Calculated properties

According to r²SCAN+rVV10//rev-vdW-DF2, the reaction Mo(NH2)(Cp)* + H* → Mo(NH2)* + CpH* on Mo/N-terminated β-Mo2N(001) (remark: the same calculation in rev-vdW-DF2 missed its lab check; only an estimate, as no saddle converged) has an ETS − EIS, with the reactants adsorbed separately as the initial state of 2.33 eV.
At the B2GP-PLYP-D3(BJ)//ωB97X-D3(BJ) level, the gas-phase dissociation MoMeF4 → MoMeF3 + F (remark: not checked against measurements) shows a dissociation energy at 0 K of 4.10 eV.
At the HSE06+rVV10 on r²SCAN+rVV10 geometries level, Sb adatom on a free-standing 1H-MoS2 monolayer with a nearest-neighbour S divacancy in the top layer (remark: not checked against measurements) shows an energy barrier for penetration through the sheet from above, measured from the landing site of 6.42 eV and a crossing barrier from the lower face to the upper face, with the landed adatom as initial state of 3.42 eV.
According to transition-state theory on r²SCAN+rVV10, the reaction MeSH → SMe* + H* (by S-H scission; MeSH = methanethiol) on amorphous HfO2 film surface with an areal OH density of 6.7/nm² (1.19 nm² cell, gas at 10 Pa) (remark: this method missed its lab check on sticking probabilities; one patch of a glass that a learned potential made; other bonds change too; with estimated vibrations) has a base-10 logarithm of the Arrhenius A factor for reaction from the adsorbed precursor state in s⁻¹ at 250 °C of 13.5 and a log10 of the forward rate constant from the adsorbed state (s⁻¹) at 250 °C of 10.1.
At the HSE06-D3(BJ)//r²SCAN+rVV10 level, the etch step (*Ge)(*Si)(*SiH)SiH + H2O2(g) → (*Si)(*SiH)SiH(OH) + *Ge(OH) (H2O2 breaking the Si-Ge back bond; Ge in place of one of the site's Si neighbours) on Si(100)-(2×1), with one H on each dimer atom (1.18 nm² cell) (remark: not checked against measurements) shows a reactant adsorption energy before reaction (negative means binding) of -0.27 eV and an energy of the product relative to the separated reactants of -3.51 eV.
According to scalar-relativistic ωB97M-V, a two-atom system of uncharged Ga and Y in free space (lowest electronic state found, relative to the separate atoms) (remark: not checked against measurements) has an interatomic potential at 0.7 Å of 588.2 eV, an interatomic potential at 0.8 Å of 346.7 eV, an interatomic potential at 0.9 Å of 216.5 eV, an interatomic potential at 1 Å of 140.2 eV, an interatomic potential at 1.1 Å of 92.47 eV and an interatomic potential at 1.2 Å of 61.45 eV.
At the r²SCAN+rVV10 level, the reaction Al-O + H2 → Al-H + H-O of one molecule with one Al-O bond in amorphous-phase Al2O3 (at one 1.72 Å bond picked for a low transition state, with the attacked Al bonded to 4 O, and the leaving O to 3 Al at angles of 127° and 148° to the bond, with the molecule beside it, before it reacts) (remark: a learned potential made the glass; other bonds change too) shows a distance between the attacked Al and the leaving O of 1.66 angstrom, a distance from the molecule-derived attacking H to the attacked Al site of 3.18 angstrom, an attacking hydrogen–transferred hydrogen separation of 0.76 angstrom and an O···H distance (leaving atom to transferred atom) of 2.25 angstrom.
According to PBE0-D3(BJ)//ωB97X-D3(BJ), the gas-phase dissociative electron attachment e⁻ + EtOH → CH2OH⁻ + CH3 (parent molecule: ethanol) (remark: not checked against measurements) has a 0 K thermochemical limit for the reaction of 3.98 eV.
At the ωB97M-V//ωB97X-D3(BJ) level, the gas-phase dissociative electron attachment e⁻ + MoCp2(NH2)2 → MoCp(NH2)2 + Cp⁻ (remark: not checked against measurements; a ground state's spin is unsure) shows a 0 K thermochemical limit for the reaction of 0.53 eV.
According to CCSD(T)//ωB97X-D3(BJ), the gas-phase dissociative ionization e⁻ + Zr(NEt2) → Zr⁺ + NEt2 + 2 e⁻ (remark: not checked against measurements; a ground state's spin is unsure; an atom's spin-orbit lowering may be too small) has a 0 K thermochemical limit for the reaction of 10.23 eV.
According to PBE0-D3(BJ)//ωB97X-D3(BJ), gaseous AlMe2(OSiMe3) (name: dimethyl(trimethylsiloxo)aluminium) (remark: not checked against measurements) has a vertical IP of 9.11 eV and an adiabatic ionisation potential (AIP) of 8.76 eV.
According to transition-state theory on r²SCAN+rVV10, the reaction benzaldehyde → C7H5O* + H* (by C-H scission, with the H going to the surface's N) on bare TiN(100) slab (1.16 nm² cell, gas at 10 Pa) (remark: this method missed its lab check on sticking probabilities; with estimated vibrations) has a base-10 logarithm of the Arrhenius A factor for reaction from the adsorbed precursor state in s⁻¹ at 250 °C of 13.5 and a log10 of the forward rate constant from the adsorbed state (s⁻¹) at 250 °C of -6.8.
At the DFT-r2SCAN level, a stack of amorphous SiO2 between TiN(001) electrodes with 1.7 extra O atoms/nm² (interface 2) (remark: one small model of the interface; the same calculation in HSE06 failed its lab check on electron barriers) shows a ΦB,p at the metal/oxide interface of 3.78 eV.
At the optB88-vdW//rev-vdW-DF2 level, the reaction Co(acac)* → Co* + acac* on Al/Co-terminated CoAl(110) (acac: acetylacetonate) (remark: the same calculation in rev-vdW-DF2 missed its lab check; the program warned about an electronic state; DFT didn't follow the whole path) shows an activation barrier relative to the adsorbed reactant of 0.83 eV.
At the r²SCAN+rVV10 level, a surface Ti atom (bonded to H and 8 Si; level with the adsorbate-free surface's top heavy atom) beside adsorbed atomic H on clean C54-TiSi2(001) slab (coverage 0.64 per nm²) (remark: the thin slab distorts; the surface is metastable, as it has a lower form) shows a Ti-H bond distance of 1.99 angstrom, a shortest Ti–Si bond length of 2.55 angstrom and a longest Ti–Si bond of 2.89 angstrom.
At the r²SCAN with HSE06 band edges level, Cr on Hf's site in HfZrO4 (Cmmm) (in the growth that favours it most, with chemical potentials relative to the elements of -4.49 eV for Cr and -9.21 eV for Hf) (remark: the host itself is unstable; the chemical potentials are unsure; not checked against measurements) shows a formation energy with the Fermi level at midgap of 0.16 eV.
According to harmonic transition-state theory on r²SCAN+rVV10//rev-vdW-DF2, the elementary step CH3C(CH2)N* → CH2C(CH2)N* + H* at the Ni/Si-terminated (111) surface of NiSi (remark: the same calculation in rev-vdW-DF2 missed its lab check on barriers; the surface itself rearranges) has a log10 of the backward rate constant in site⁻¹ s⁻¹ at 300 °C and unit coverages of -1.3.
At the PBE0-D3(BJ)//ωB97X-D3(BJ) level, the gas-phase dissociative ionization e⁻ + PH(tBu) → P(tBu) + H⁺ + 2 e⁻ (remark: not checked against measurements) shows a 0 K thermochemical limit for the reaction of 16.78 eV.
According to PBE0-D3(BJ)//ωB97X-D3(BJ), the gas-phase formation of AlH(CH3)2 and CH3SiH2SiH3 from Al(CH3)3 and Si2H6 via ligand exchange (remark: not checked against measurements) has a ΔH‡ (298 K, singlet path, vs. separated reactants) of 71.2 kJ/mol.
At the DFT-r2SCAN level, Ca3Pd (Pnma) (axes c < a < b) shows a unit-cell parameter a of 7.714 angstrom, a b of 9.783 angstrom and a c of 6.672 angstrom. Experimentally, it has a = 7.699, b = 9.937, c = 6.691 Å (cell quoted from ICSD 619504, on the paper's own axes).
At the ωB97M-V//ωB97X-D3(BJ) level, the gas-phase dissociative ionization e⁻ + Cl2O → ClO + Cl⁺ + 2 e⁻ (remark: not checked against measurements) shows a 0 K thermochemical limit for the reaction of 14.44 eV.
At the r²SCAN ΔSCF level, a random atom in a-In–Ga–Zn–O with cation ratio In:Ga:Zn = 2:1:3 (defect-free) (remark: not checked against measurements; a learned potential made the glass) shows an O 1s core-level binding energy shift relative to the O average in the defect-free film, averaged over the 4 sites bonded to 3 In and 1 Zn of -0.07 eV, an average O 1s binding energy shift of the 3 O atoms coordinated by 1 In, 1 Ga and 2 Zn, with respect to the O average in the defect-free film of 0.09 eV, a mean Zn 2p core-level binding-energy shift over 4 sites (relative to the Zn mean in the defect-free film) of 0.25 eV, a XPS binding-energy shift of Zn 2p from the zinc average in the defect-free film (lowest value among 4 sites) of -0.04 eV, a Zn 2p core-level binding energy shift relative to the Zn average in the defect-free film (maximum over 4 sites) of 0.87 eV and a 1σ spread of the Zn 2p core-level binding-energy shift over 4 sites of 0.42 eV.
At the r²SCAN+rVV10 level, a single Ir atom on unsupported pristine trigonal-prismatic (1H) monolayer MoS2 at 2% equibiaxial tensile strain (where it lands) shows a Bader charge of Ir of 0.20 e, a Hirshfeld spin moment of Ir of 0.58 μ_B, a total magnetic moment of 1 μ_B, a shortest Ir–S distance d_min of 2.23 angstrom and a shortest Ir–Mo distance d_min of 2.65 angstrom.
At the HISS level, oxygen vacancy (V_O) in amorphous indium gallium zinc oxide with In:Ga:Zn = 3:1:1 (168-atom sample no. 2, Fermi level at the conduction band minimum, against ½O2) (remark: a learned potential made the glass; not checked against measurements) shows a defect formation energy at the lowest-energy site, q = +2 of 1.88 eV and a defect formation energy at the lowest-energy site, q = 0 of 3.00 eV.